Calculated properties

With HSE06, we obtain for Fe6GaMg (space group P4/mmm, #123) (remark: doubtful: it relaxed to a cell whose proportions differ from the given one's by over 8%) a volume of 13 A^3/atom.

Calculations on CoNiZr2 (space group Amm2, #38) with r2SCAN yield a volume of 16 A^3/atom.

Calculations on IrMo2O6 (space group P-3m1, #164) with HSE06 (remark: not the ground state) yield a volume of 10 A^3/atom.

Calculations on GePt2SnSr (space group P4/nmm, #129) with r²SCAN+SOC yield a volume of 21 A^3/atom.

With PBEsol, we obtain for TaNbC2 (space group P-6m2) (at 20 GPa) a volume of 10 A^3/atom.

With HSEsol, we obtain for GaHfMg2 (space group P4/mmm, #123) a volume of 19 A^3/atom.

Calculations on Cu3Ti (space group Pm-3m, #221) with optB88-vdW yield a volume of 13 A^3/atom.

Calculations on AsB2P (space group I-42d, #122) with HSE06 yield a volume of 12 A^3/atom.

Calculations on Ni3O6Pt (space group R3, #146) with rVV10 (remark: not the ground state) yield a volume of 10 A^3/atom.

With r²SCAN+D3(BJ), we obtain for C2Cl2FNS (space group P212121) a volume of 20 A^3/atom. Experiment gives it a volume of 20.56 Å³/atom (193 K, diffraction).

Calculations on Nb2Rh2SbTl (space group I-42d, #122) with MS0 yield a volume of 19 A^3/atom.

With r2SCAN, we obtain for GdNbO4 (space group C2/c, #15) (+2% (001) biaxial strain) a volume of 13 A^3/atom.

With PET-OMat-S (machine-learned potential), we obtain for CdGe2 (space group R-3m) a volume of 23 A^3/atom.

With r2SCAN, we obtain for CaIrGa6 (space group P4/mmm) a volume of 19 A^3/atom.

Calculations on In7Pd2Y3 (space group R-3m, #166) with MACE-MPA-0 (machine-learned potential) yield a volume of 24 A^3/atom.

With r2SCAN, we obtain for BaZrSn2O7 (space group C2) a volume of 16 A^3/atom.

With MACE-MPA-0+D3(BJ) (machine-learned potential), we obtain for BaBr2HgO2Pb (space group Cm, #8) a volume of 25 A^3/atom.

With r2SCAN, we obtain for As2CoZr2 (space group P63/mmc, #194) a volume of 17 A^3/atom.

Calculations on Sc4P2SbAsO16 (space group Immm) (-1.2% uniaxial strain along [010]) with r2SCAN yield a volume of 10 A^3/atom.

With SevenNet-l3i5 (machine-learned potential), we obtain for BiO6Sr2Ta (space group Fm-3m, #225) a volume of 16 A^3/atom.

Calculations on BaHfNbO6Pb (space group I-4m2, #119) with MACE-MPA-0 (machine-learned potential) yield a volume of 14 A^3/atom.

With MACE-MPA-0 (machine-learned potential), we obtain for AgRhSnTi (space group F-43m, #216) a volume of 17 A^3/atom.

With EAM (force field), we obtain for FeTa5 (space group P4/mmm, #123) a volume of 17 A^3/atom.

Calculations on La3Cu3Sb4 (space group I-43d) (-1.5% biaxial strain in the (110) plane) with r2SCAN yield a volume of 24 A^3/atom.